Simulation summary

Crystal & Symmetry & System & Theory & Remark & Result & experimental value \\
\hline
trigonal NiAgCu₂In₂ intermetallic & P3m1 & (112̄0) face, 6.6 Å film & DFT-r2SCAN & doubtful: the cell's symmetry or starting geometry may have kept it from a lower structure & work function φ 4.37 eV & - \\
triclinic V₃Mo₃Al intermetallic & P1̄ & (100) face, 10.2 Å film & DFT-PBEsol & - & surface formation energy 2.82 J m⁻² & - \\
Si4SOSe6 & Cm & - & BEEF-vdW & - & electron effective mass m* 1.02 m_e & - \\
Mg2PbS3 & P-3m1 & (11-20) surface, 5.7 Å film & DFT-HSE06 & - & surface formation energy 0.77 J m⁻² & - \\
orthorhombic scandium tin sulfide (Sc₄SnS₃) & Cmmm & - & r2SCAN+SOC & - & electronic DOS in a window of about ±0.4 eV centered on the Fermi energy 0.440 states/eV per atom & - \\
GdVO3 & Pnma & (001) surface, 10.5 Å film & DFT-PBEsol & not the ground state & average nearest-neighbor distance ⟨dNN⟩ 2.014 Å; film thickness (nucleus to nucleus) 9.580 Å; minimum nearest-neighbour distance 1.887 Å & - \\
rhombohedral yttrium scandium indium nitride (Y₃Sc₂In₂N₇) & R3m & titanium incorporated on the yttrium sublattice (site 1 of 3), 1 in 9 & DFT-HSE06 & - & computed largest Eg near the Fermi energy 1.530 eV; computed highest occupied to lowest unoccupied eigenvalue gap 0.000 eV & - \\
chalcopyrite AgAlS₂ & I4̄2d & bismuth incorporated on the silver sublattice, 1 in 8 & DFT-r2SCAN & doubtful: the cells may differ in a second way, such as a distortion that only some of them made, so their differences needn't come from the stated change & mean distance between the dopant and its 4 nearest neighbours 2.790 Å & - \\
monoclinic BiAs₃S₆ & P2₁/m & freestanding sheet, 1 layer & HSE12 & - & E_vac − E_CBM 4.18 eV & - \\
Na2CdSnBr6 & R3 & neutral Br interstitial, 30-atom cell & DFT-PBEsol & doubtful: the moment doesn't fit the electron count, so bands are partly filled on this k-mesh & computed largest Eg near the Fermi energy 1.667 eV; computed highest occupied to lowest unoccupied eigenvalue gap 0.000 eV & - \\
orthorhombic VCo₅ intermetallic & Cmmm & - & PBEsol+SOC & doubtful & electronic DOS in a window of about ±0.2 eV centered on the Fermi energy 1.215 states/eV per atom; largest local magnetic moment (spin contribution) 1.181 μB; maximum absolute m_orb over all atomic sites 0.049 μB & - \\
tetragonal Ba₂YO₃F & P4/nmm & calcium incorporated on the barium sublattice (5-fold site), 1 in 8 & DFT-HSE06 & - & computed largest Eg near the Fermi energy 4.858 eV; computed highest occupied to lowest unoccupied eigenvalue gap 4.858 eV & - \\
Sr2Mg4InGe3 & P-4m2 & - & HLE17 & - & electronic DOS in a window of about ±0.4 eV centered on the Fermi energy 0.259 states/eV per atom & - \\
hexagonal Zr₅Sb₃S & P6₃/mcm & molybdenum incorporated on the antimony sublattice, 1 in 12 & DFT-r2SCAN & - & unit-cell parameter a 8.473 Å; unit-cell parameter c 6.048 Å; mean distance between the dopant and its 13 nearest neighbours 3.167 Å; volumetric strain based on volume per atom -0.369 % & - \\
Fe5B2 & Cmmm & - & AM05 & - & net spin moment 1.53 μB per atom & - \\
tetragonal Ti₅Mn₄Cu intermetallic & P4/mmm & (110) face, 8.4 Å film & DFT-r2SCAN & doubtful & electronic DOS in a window of about ±0.2 eV centered on the Fermi energy 0.837 states/eV per atom; spin polarization near the Fermi level -42.94 %; largest local magnetic moment (spin contribution) 3.413 μB & - \\
hexagonal Ti₅In intermetallic & P6̄2m & (101̄0) face, 8.7 Å film & DFT-PBEsol & - & electronic DOS in a window of about ±0.2 eV centered on the Fermi energy 1.754 states/eV per atom & - \\
trigonal ZrSiC₂ & P3m1 & neutral silicon vacancy, 36-atom cell & DFT-HSE06 & - & computed largest Eg near the Fermi energy 1.006 eV; computed highest occupied to lowest unoccupied eigenvalue gap 0.220 eV & - \\
rhombohedral titanium niobium molybdenum carbide (Ti₂NbMoC₄) & R3̄m & (112̄0) face, 7.7 Å film & r2SCAN+SOC & doubtful: it includes the strain energy of another functional's geometry & surface formation energy 3.30 J m⁻² & - \\
tetragonal niobium nickel germanide (NbNiGe) & I4/mmm & - & r2SCAN-L & doubtful: it includes the strain energy of another functional's geometry & ΔEf -0.42 eV per atom & - \\
AuIn8 & I4/mmm & (100) surface, 14.7 Å film & DFT-PBEsol & - & electronic DOS in a window of about ±0.2 eV centered on the Fermi energy 0.440 states/eV per atom & - \\
tetragonal MgFeIr₂ intermetallic & P4/mmm & neutral antisite iron on the iridium sublattice, 32-atom cell & PBEsol+DMFT & - & largest long-lived d-shell local moment in the paramagnetic state 1.881 μB; max. instantaneous d moment 2.409 μB & - \\
orthorhombic K₃F₂Br & Immm & - & r2SCAN+SOC & - & electron effective mass m* 0.48 m_e & - \\
monoclinic sodium boride (Na₃B₂₀) & P2/m & - & DFT-r2SCAN & - & electronic DOS in a window of about ±0.4 eV centered on the Fermi energy 0.085 states/eV per atom & - \\
TiMnSb & P4/nmm & (001) surface, 12.1 Å film & WC & - & electronic DOS in a window of about ±0.2 eV centered on the Fermi energy 0.525 states/eV per atom & - \\
LiAlO2 & I41/amd & (110) surface, 6.9 Å film & DFT-HSE06 & - & computed Eg (direct) 5.045 eV & - \\
monoclinic Ga₃AlN₃P & Pm & neutral gallium vacancy (site 1 of 3), 32-atom cell & revPBE0 & - & computed largest Eg near the Fermi energy 0.479 eV; computed highest occupied to lowest unoccupied eigenvalue gap 0.000 eV & - \\
rhombohedral B₆C & R3̄m & gallium incorporated on the boron sublattice (next to 1 C), 1 in 48 & DFT-PBEsol & doubtful: the cell isn't fully relaxed & electronic DOS in a window of about ±0.4 eV centered on the Fermi energy 0.147 states/eV per atom & - \\
SrAl4O7 & C2/c & - & r2SCAN+rVV10 & - & ΔEf -3.35 eV per atom & - \\
tetragonal W₆PtNi intermetallic & P4/mmm & iron incorporated on the nickel sublattice, 1 in 4 & DFT-r2SCAN & - & ΔE_sub 0.69 eV & - \\
Cu2HgSnS4 & Pmn21 & (110) surface, 10.1 Å film & DFT-PBEsol & - & computed Eg (direct) 0.385 eV & bulk Cu2HgSnS4 (I-42m): band gap 0.83 eV (powder, UV/Vis/NIR diffuse reflectance) \\
orthorhombic TaWSe₃Te & Imm2 & neutral selenium vacancy (site 2 of 3), 24-atom cell & SOGGA11 & - & electronic DOS in a window of about ±0.4 eV centered on the Fermi energy 0.439 states/eV per atom & - \\